BiCo$_{7}$O$_{12}$ [Im$\bar{3}$] by PBE+U => net spin moment 0.10 μB/atom
VPtS2Se2 [C2/m] by HSEsol => net spin moment 0.21 μB/atom
MnCrGa$_{2}$ [Fm$\bar{3}$m], shear strain of +2.25% between the [110] and [001] directions by LDA => net spin moment 1.04 μB/atom
AgCrS2 [R3m] by PBE => net spin moment 0.75 μB/atom
NiPS$_{3}$ [C2/m], under biaxial strain of +1% in the (001) plane, other dimensions fixed by SCAN => net spin moment 0.00 μB/atom
Heusler VMn$_{2}$Al [Fm$\bar{3}$m] by PBEsol (remark: doubtful) => net spin moment 0.49 μB/atom [lab value: saturation moment per atom = 0.455 μB (L2_1)]
C1b MnNiSb by PBEsol => net spin moment 1.33 μB/atom [lab value: saturation moment per atom = 1.34 μB (polycrystal, 5 K, SQUID magnetometry)]
W$_{3}$MnCo$_{4}$P$_{4}$ [Pm] by PBEsol => net spin moment 0.27 μB/atom
CoNi$_{4}$Cu$_{5}$ [P$\bar{6}$m2], biaxial ε$_{∥}$ = +1.5%, (0001) plane by PBEsol => net spin moment 0.18 μB/atom
MnPS3, sheet by PBE+U (remark: not the ground state) => net spin moment 1.00 μB/atom
Mn$_{2}$Ir$_{4}$HgGe [R$\bar{3}$m], cell parameters taken from Mn$_{2}$Co$_{4}$HgGe by LDA => net spin moment 0.93 μB/atom
TaMnB$_{2}$ [Amm2], under biaxial strain of +1.5% in the (010) plane, other dimensions fixed by r2SCAN => net spin moment 0.57 μB/atom
MoMn3O8 [P2/m], +1% biaxial strain in the (001) plane by PBE => net spin moment 0.28 μB/atom
MgMnF$_{4}$ [Cmmm], +3% [010] uniaxial strain, lateral dimensions fixed by BLYP+U => net spin moment 0.83 μB/atom
ordered Ta$_{0.5}$Nb$_{0.5}$MoCo$_{6}$ [P$\bar{6}$m2] by PBE => net spin moment 0.25 μB/atom
NiFe [R$\bar{3}$m] by PBE => net spin moment 1.60 μB/atom [lab value: Fe0.5Ni0.5 (alloy, Fm-3m): saturation moment per atom = 1.65 μB (magnetisation)]
KMnH$_{3}$ [Pm$\bar{3}$m], cell parameters taken from RbMnH$_{3}$ by r2SCAN => net spin moment 0.00 μB/atom
MgFeO$_{2}$ [P4/mmm] by PBEsol => net spin moment 0.68 μB/atom
Fe$_{3}$Co$_{3}$S$_{8}$ [R$\bar{3}$m], biaxial ε$_{∥}$ = +1.5%, (0001) plane by LDA => net spin moment 0.26 μB/atom
MoReTe$_{4}$ [P$\bar{6}$m2] by r2SCAN => net spin moment 0.16 μB/atom
MnPTe$_{3}$ [C2] by rev-vdW-DF2 => net spin moment 0.01 μB/atom
BiVBr6, sheet, +3% uniaxial strain along a shortest lattice vector by r2SCAN => net spin moment 0.25 μB/atom
CrFeO$_{3}$ [R32] by revPBE => net spin moment 0.00 μB/atom
Fe2PtNi [Pmmm], -1.6% biaxial strain in the (010) plane by PBEsol => net spin moment 1.56 μB/atom